| Compound | Symmetry | Case | Method | Remark | Electron-phonon coupling constant λ | Electron mean free path (EMFP) at room temperature [nm] | experiment |
|---|---|---|---|---|---|---|---|
| Ag₇Pt | Fm3̄m, #225 | on the lattice of Rh7Pt | DFT-PBEsol | - | 0.064 | 82.47 | - |
| full-Heusler ScPd₂Sn | - | - | DFT-r2SCAN | - | 0.762 | 3.697 | electron–phonon coupling constant 0.52 (polycrystal, by McMillan's formula, inverted McMillan formula from Tc and the Debye temperature) |
| ZrTiNb2N2 | Pm | on the lattice of ZrTiMo2N2 | DFT-r2SCAN | - | 0.279 | 7.577 | - |
| Ta₂VSi₆ | C222, #21 | - | DFT-r2SCAN | - | 0.378 | 6.740 | - |
| TaMo₃CN | Imm2, #44 | - | DFT-r2SCAN | - | 0.442 | 5.294 | - |
| TiW₂Pt | Ama2, #40 | - | DFT-r2SCAN | doubtful | 1.278 | 1.453 | - |
| Li₂PtAl | F4̄3m, #216 | - | DFT-PBEsol | - | 0.350 | 13.05 | - |
| W2RuAg | Cmmm | - | DFT-r2SCAN | - | 0.575 | 6.114 | - |
| Ti₃CuAl₂ | Pm, #6 | - | DFT-r2SCAN | - | 0.543 | 4.170 | - |
| Nb6VAl | Cmmm | - | DFT-r2SCAN | - | 0.960 | 1.861 | - |
| V₂GeSi₃ | Amm2, #38 | on the lattice of W2GeSi3 | DFT-PBEsol | - | 0.259 | 9.196 | - |
| B2 RuAl | Pm3̄m, #221 | - | DFT-r2SCAN | - | 0.381 | 8.887 | - |
| YIn | Pm3̄m, #221 | on the lattice of YAg | DFT-PBEsol | - | 0.154 | 12.46 | - |
| Hf₂MoPd | Fm3̄m, #225 | - | DFT-r2SCAN | - | 0.144 | 16.98 | - |
| TiMoC | Pmn2₁, #31 | - | DFT-r2SCAN | doubtful | 0.117 | 11.56 | - |
| Ta₂CN | Cmc2₁, #36 | - | DFT-r2SCAN | - | 0.529 | 4.195 | - |
| SrZn₂ | Cmmm, #65 | - | DFT-r2SCAN | doubtful: the cell's symmetry or starting geometry may have kept it from a lower structure | 0.530 | 6.405 | - |
| Ti₃W | Cmcm, #63 | - | DFT-PBEsol | doubtful | 1.619 | 1.095 | - |
| Au₃In | Pmm2, #25 | - | DFT-r2SCAN | - | 0.600 | 8.426 | - |
| Y₂GaSi₂ | Immm, #71 | - | DFT-r2SCAN | - | 0.453 | 6.392 | - |
| NiPdGaAl | F4̄3m, #216 | - | DFT-r2SCAN | - | 0.552 | 9.083 | - |
| HfAuZn₂ | Fm3̄m, #225 | - | DFT-PBEsol | - | 1.790 | 1.684 | - |
| Pt7In | Fm-3m | - | DFT-r2SCAN | - | 0.440 | 4.933 | - |
| ZrCu₃S₄ | P4̄3m, #215 | on the lattice of TiCu3S4 | DFT-r2SCAN | - | 0.440 | 2.482 | - |